Within r²SCAN+rVV10, HfTa₂O₇ [P2₁2₁2₁] is found to have a computed band gap of 3.5 eV.
BiGeNbSe6 [P-1] was studied in r²SCAN+rVV10, where its computed band gap equals 0.3 eV.
Within r²SCAN+rVV10, SrAu₄S₃ [R3̄c] is found to have a net moment of 0.0 μB per atom.
Al₂IrO₅ [P1̄] was studied in r2SCAN, where its computed band gap equals 0.5 eV.
Nd₂AlMoO₆ [P2₁/c] was studied in r2SCAN, where its volume equals 12 Å³ per atom.
Experimentally, Zr3Co (Cmcm) has a volume of 19.83 Å³/atom (diffraction). Within PBEsol, Zr₃Co [Cmcm] is found to have a volume of 19 Å³ per atom.
Within r²SCAN+rVV10, Pb₃Cu₃(PO₄)₄ [C2/c] is found to have a density of 5.73 g/cm³, an energy above competing phases of 1 meV/atom and a cohesive energy of 5.04 eV/atom.
ScRh₃O₆ [P2₁/c] (ISPIN = 1) was studied in r2SCAN, where its volume equals 11 Å³ per atom.